First-principles data

With PBEsol, we obtain for ruthenium gallium germanide (Ru₂Ga₂Ge) in #164 an atomic volume of 15.3 Å3/atom. Calculations on TaPt₈ intermetallic in #139 with HSE12 yield an atomic volume of 15.2 Å3/atom. Calculations on Si₃C in #156 (at 20 GPa) with WC yield an atomic volume of 11.9 Å3/atom. Calculations on ScNi₄Cu intermetallic in #216 (at 4 GPa) with r2SCAN+rVV10 yield an atomic volume of 11.8 Å3/atom. With optB88-vdW, we obtain for SrMgZnGa2 in I-4m2 (at 2 GPa) an atomic volume of 21.3 Å3/atom. Calculations on zirconium gallium nitride (Zr₄GaN₃) in #221 with LDA yield an atomic volume of 13.4 Å3/atom. With r2SCAN, we obtain for W3V in Fm-3m an atomic volume of 15.2 Å3/atom. With r2SCAN+rVV10, we obtain for Ru₂Co intermetallic in #15 an atomic volume of 12.5 Å3/atom. Calculations on Ca₆GeO₈ in #225 with r2SCAN yield an atomic volume of 13.8 Å3/atom. Calculations on Ba₄Sr₂Te₅S in #8 with PET-OMat-S (machine-learned potential) yield an atomic volume of 40.4 Å3/atom. With r2SCAN, we obtain for Y₃RuNi₂ intermetallic in #123 an atomic volume of 19.3 Å3/atom. Calculations on PbB₂SnO₆ in #148 (uniaxial [0001] strain of +2%) with optPBE-vdW yield an atomic volume of 12.7 Å3/atom. Calculations on MnCo2Sn3 in Cmmm (+1% biaxial strain in the (100) plane) with PET-OMat-S (machine-learned potential) yield an atomic volume of 18.3 Å3/atom. Calculations on titanium vanadium carbide (TiVC) in #8 with PBEsol yield an atomic volume of 11.6 Å3/atom. Calculations on PtAl6 in C2/m with r2SCAN+SOC yield an atomic volume of 15.4 Å3/atom. With r2SCAN, we obtain for Cd₃HgSTe₃ in #160 an atomic volume of 32.7 Å3/atom. With r2SCAN, we obtain for In2MnZnF6 in Fm-3m (-1% biaxial strain in the (110) plane) an atomic volume of 14.4 Å3/atom. Calculations on cadmium mercury selenide (CdHgSe₂) in #115 with Stillinger-Weber (force field) yield an atomic volume of 27.9 Å3/atom. With PBEsol, we obtain for lithium yttrium aluminum oxide (Li₂YAlO₄) in #121 an atomic volume of 10.1 Å3/atom. With optB86b-vdW, we obtain for YRu₂GeSi in #107 (+3% isotropic strain within the (001) plane) an atomic volume of 17.7 Å3/atom. Calculations on Pb4Hg2Se5Te in P-3m1 with MACE-MPA-0 (machine-learned potential) yield an atomic volume of 29.0 Å3/atom. Experiment gives Mg2GeO4 (Fd-3m) a volume of 10.01 Å³/atom (diffraction). Calculations on Mg2GeO4 in Imma with MACE-MPA-0 (machine-learned potential) yield an atomic volume of 10.7 Å3/atom. With PBEsol, we obtain for In₄P₃Bi in #215 an atomic volume of 28.2 Å3/atom. Calculations on Mo₄WRu₃ intermetallic in #123 with MACE-MPA-0 (machine-learned potential) yield an atomic volume of 15.2 Å3/atom.